Calculated properties

* hexagonal HgBeS₂ (P6̄m2, hexagonal): rVV10 (remark: without LO-TO splitting) top zone-centre optical mode 708 cm-1
* trigonal SnGe₃ (P3̄m1, trigonal), +1.6% biaxial strain in the (0001) plane: DFT-r2SCAN (remark: without LO-TO splitting) top zone-centre optical mode 273 cm-1
* diamond cubic Sn: DFT-r2SCAN (remark: without LO-TO splitting) top zone-centre optical mode 191 cm-1 [measured: Sn (alpha-Sn, diamond structure, Fd-3m): highest zone-centre phonon 197 cm⁻¹ (film, Raman spectroscopy)]
* cubic K₂NaAlF₆ (Fm3̄m, cubic), -2.25% biaxial strain in the (111) plane: DFT-PBEsol (remark: without LO-TO splitting) top zone-centre optical mode 592 cm-1 [measured: unstrained K2NaAlF6 (Fm-3m): highest zone-centre phonon 590 cm⁻¹ (infrared band)]
* InGa2P3 (P3m1), -3.6% biaxial strain in the (11-20) plane, other dimensions held: GFN1-xTB (tight binding) (remark: without LO-TO splitting) top zone-centre optical mode 408 cm-1
* tetragonal SrBaHf₂O₆ (P4/mmm, tetragonal): CHGNet 0.3.0 (machine-learned potential) (remark: without LO-TO splitting) top zone-centre optical mode 701 cm-1
* Hg6S2Se3Te (P3m1): Stillinger-Weber (force field) (remark: without LO-TO splitting) top zone-centre optical mode 333 cm-1
* WMoS4, sheet: DFT-PBE (remark: without LO-TO splitting) top zone-centre optical mode 447 cm-1
* trigonal CsLi₃S₂ (P3̄m1, trigonal): WC (remark: without LO-TO splitting) top zone-centre optical mode 681 cm-1
* CsCl-type ZrRu: DFT-PBEsol (remark: without LO-TO splitting) top zone-centre optical mode 192 cm-1
* trigonal Ce₂ZrO₆ (P3̄m1, trigonal): DFT-PBE (remark: without LO-TO splitting) top zone-centre optical mode 544 cm-1
* tetragonal Cd₆S₅Se (P4̄m2, tetragonal): PET-OMAD-S+D3(BJ) (machine-learned potential) (remark: without LO-TO splitting) top zone-centre optical mode 296 cm-1
* HfNbO4 (R-3m): DFT-PBE (remark: without LO-TO splitting) top zone-centre optical mode 568 cm-1
* trigonal Ti₄In₂SiO (P3̄m1, trigonal): MACE-MPA-0 (machine-learned potential) (remark: without LO-TO splitting) top zone-centre optical mode 364 cm-1
* hexagonal Ag₃ClBr₂ (P6̄m2, hexagonal): PET-OMat-S (machine-learned potential) (remark: without LO-TO splitting) top zone-centre optical mode 150 cm-1
* hexagonal Na₂Se (P6₃/mmc, hexagonal), at 0.5 GPa: PET-OMAD-S (machine-learned potential) (remark: without LO-TO splitting) top zone-centre optical mode 239 cm-1
* ZrO2 (P42/nmc): DFT-PBE (remark: without LO-TO splitting) top zone-centre optical mode 620 cm-1 [measured: highest zone-centre phonon 648 cm⁻¹ (tetragonal, powder, Raman spectroscopy)]
* TiS₂, 2D slab: DFT-PBEsol (remark: without LO-TO splitting) top zone-centre optical mode 387 cm-1
* rhombohedral ZrTiC₂ (R3̄m, rhombohedral): PET-OMAD-S (machine-learned potential) (remark: without LO-TO splitting) top zone-centre optical mode 691 cm-1
* SnGe3Si2N8 (Imm2): PET-OMat-S (machine-learned potential) (remark: without LO-TO splitting) top zone-centre optical mode 906 cm-1
* trigonal LiBS₂ (P3m1, trigonal), -1% uniaxial strain along [0001]: DFT (LDA) (remark: without LO-TO splitting) top zone-centre optical mode 937 cm-1
* TiN, +0.75% biaxial strain in the (001) plane: DFT-PBE (remark: without LO-TO splitting) top zone-centre optical mode 516 cm-1
* tetragonal Cs₅Cl₄I (P4/mmm, tetragonal): PET-OMAD-S (machine-learned potential) (remark: without LO-TO splitting) top zone-centre optical mode 145 cm-1
* tetragonal Sc₂InN₃ (P4/mmm, tetragonal), +4.5% uniaxial strain along [001]: MACE-MPA-0 (machine-learned potential) (remark: without LO-TO splitting) top zone-centre optical mode 511 cm-1